Simulation summary

Q: What does r²SCAN give for CMo$_2$P$_2$Sr$_2$ (No. 12) (ε$_{biax}$ = +1% in the (100) plane)?
A: The lattice constant a is 11.55 Å, the lattice constant b is 3.949 Å, the lattice constant c is 7.384 Å, the density is 5.134 g/cm³, the mean distance to the nearest neighbour is 2.350 Å and the shortest distance from Sr to its first shell of neighbours is 2.852 Å.

Q: What does r²SCAN give for GaN (R3m)?
A: The volume is 11.4 Å³/atom.
Experimentally, GaN (P63mc) has a volume of 11.52 Å³/atom (diffraction).

Q: What does PBEsol give for intermetallic TaTi$_6$ (No. 139)?
A: The bulk modulus is 121 GPa.

Q: What does HSE06 give for Na2CdSiS4 (I-42m)?
A: The calculated band gap is 2.92 eV.

Q: What does r²SCAN give for the hafnium titanium vanadium oxide Hf$_2$TiVO$_8$ (No. 44)?
A: The largest spin moment on one atom is 0.979 μB.

Q: What does r²SCAN give for intermetallic TiNi$_4$In$_3$ (No. 139)?
A: The lattice constant a is 4.355 Å, the lattice constant c is 12.33 Å, the density is 8.908 g/cm³ and the mean distance to the nearest neighbour is 2.635 Å.

Q: What does PBEsol give for the niobium ruthenium germanide NbRu$_5$Ge$_4$ (No. 123)?
A: The bulk modulus is 246 GPa.

Q: What does rev-vdW-DF2 give for In3GaSe4 (P3m1)?
A: The formation energy is -0.49 eV/atom.

Task: estimate the r²SCAN result for CaCu2SiSe3Te (Ama2) (remark: doubtful: it includes the strain energy of another functional's geometry).
Answer: formation energy -0.71 eV/atom

Q: What does HSE06+D3(BJ) give for C$_6$H$_4$Br$_2$O$_2$S (No. 7) (ε$_{biax}$ = +2% in the (001) plane)?
A: The calculated smallest direct gap is 4.250 eV and the hole mass (harmonic mean over directions) is 5.180 m_e.

Q: What does TM give for MoSSe$_3$Ti (No. 6) (remark: doubtful: it includes the strain energy of another functional's geometry)?
A: The formation energy is -0.87 eV/atom.

Task: estimate the r2SCAN+D3(BJ)-ATM result for Ca$_3$GeO (No. 74) (uniaxial [100] strain of -1%).
Answer: volume 20.4 Å³/atom
Measurements on unstrained Ca3GeO (Pm-3m) find a volume of 21.14 Å³/atom (diffraction).